Simulation summary

According to r²SCAN+rVV10, Ba2AuSbO3 (space group I4mm) has an average volume per atom of 22.5 A^3/atom. According to r2SCAN, GdIr₂Be₂ (space group I4/mmm, no. 139) has an average volume per atom of 15.1 A^3/atom. At the r2SCAN level, Tl₂MnSe₄ (space group I4̄2d, no. 122) shows an average volume per atom of 31.7 A^3/atom. At the r2SCAN level, Ag₅Hg₂O₆ (space group C2/m, no. 12) shows an average volume per atom of 18.8 A^3/atom. At the PBE level, LiMgNi₂O₄ (space group Imma, no. 74) shows an average volume per atom of 9.1 A^3/atom. According to r2SCAN, ZrMo2GaC2 (space group P63/mmc) has an average volume per atom of 13.0 A^3/atom. According to r2SCAN, Ti₂WRu₄Si (space group P4/mmm, no. 123) has an average volume per atom of 13.9 A^3/atom. At the HSE06 level, Na₂TiO₃ (space group Cc, no. 9) shows an average volume per atom of 14.8 A^3/atom. According to r2SCAN, Cs4IO6(IO3)2 (space group R-3m) has an average volume per atom of 20.4 A^3/atom. At the r2SCAN level, SrCd₂I₆ (space group P3̄m1, no. 164) shows an average volume per atom of 41.0 A^3/atom. According to r2SCAN, PbBiO(AsO₄) (space group C2/m, no. 12) has an average volume per atom of 15.1 A^3/atom. In the lab, Sr2CaWO6 (P21/c) shows a volume of 13.84 Å³/atom (293 K, diffraction). According to r²SCAN+rVV10, Sr₂CaWO₆ (space group I4/m, no. 87) has an average volume per atom of 13.7 A^3/atom. According to r2SCAN, TlBaLuF₆ (space group P6̄, no. 174) has an average volume per atom of 15.3 A^3/atom. At the r2SCAN level, Heusler Ru2MnGa (space group Fm-3m) shows an average volume per atom of 13.2 A^3/atom. According to r²SCAN+rVV10, MoO2(OH) (space group Ama2) has an average volume per atom of 10.9 A^3/atom. According to HSE06, V₇O₁₅ (space group P1, no. 1) has an average volume per atom of 14.4 A^3/atom.